Calculated properties

compound	symmetry	case	method	remark	result	experiment
Sb2CrO2Se3	No. 139	-	PBEsol+DMFT	-	calculated bandgap 0.00 eV	-
MgSiO3 post-perovskite	No. 63	-	DFT-r2SCAN	without LO-TO splitting	highest-frequency Γ mode without LO–TO splitting 831 cm-1	MgSiO3 (R-3): highest zone-centre phonon = 802 cm⁻¹ (powder, 293 K, Raman spectroscopy)
KScTi2O6	Imm2	-	DFT-PBEsol	-	min. optical phonon freq. at Γ (imag. as negative) -151.8 cm-1; mean electronic dielectric constant ε∞ 6.554; direction-averaged n(0) 2.560	-
IrPt2Ag	No. 47	-	DFT-r2SCAN	-	min. optical phonon freq. at Γ (imag. as negative) 91.79 cm-1	-
Al4N2PSb	No. 6	+1.5% uniaxial strain along [001], other dimensions held	BLYP	-	DOS within ~0.2 eV of EF 0.120 states/eV per atom; strain energy Es 1.581 meV/atom; uniaxial tensile stress (negative in compression) 2.120 GPa	-
PtAlF6	No. 12	-	DFT-r2SCAN	doubtful: the average over energy may be far from the value at the Fermi level itself, and can even change the other way	DOS within ~0.2 eV of EF 0.682 states/eV per atom	-
Pt2AsP3	No. 4	-	DFT-PBEsol	-	average volume per atom 16.0 Å³ per atom	-
SrCaAuSb	No. 216	-0.75% uniaxial strain along [100]	DFT-PBEsol	-	calculated Eg (direct) 0.440 eV	-
CuHg2As2O8	No. 2	-	DFT-PBEsol	-	E_f -0.90 eV per atom	-
CoRuAu2	No. 119	on the lattice of RuRhAu2	DFT-PBEsol	-	DOS within ~0.2 eV of EF 1.017 states/eV per atom; mean Fermi speed 2.748 10⁵ m/s; spin polarization ratio near the Fermi energy -35.95 %; maximum local spin moment 1.895 μ_B	-
Na2ThP2	No. 164	+4.5% uniaxial strain along [0001]	LDA+SOC	-	strain energy Es 6.863 meV/atom; uniaxial tensile stress (negative in compression) 2.055 GPa	-
CsMgAgS2	No. 67	+3% biaxial strain in the (010) plane	DFT-PBEsol	without LO-TO splitting	highest-frequency Γ mode without LO–TO splitting 366 cm-1	-
GeBr2	P-3m1	-	DFT (LDA)	-	average volume per atom 27.2 Å³ per atom	GeBr2 (P21/c): volume = 30.49 Å³/atom (diffraction)
chalcopyrite AgInSe2	No. 122	-4.5% uniaxial strain along [110]	DFT-r2SCAN	-	average volume per atom 27.7 Å³ per atom	unstrained AgInSe2 (I-42d): volume = 27.00 Å³/atom (diffraction)
Ti3C2	No. 160	-	DFT-HSE06	-	DOS within ~0.2 eV of EF 0.446 states/eV per atom	-
Al3BP4	P-4m2	-	DFT-r2SCAN	-	E_f -0.49 eV per atom	-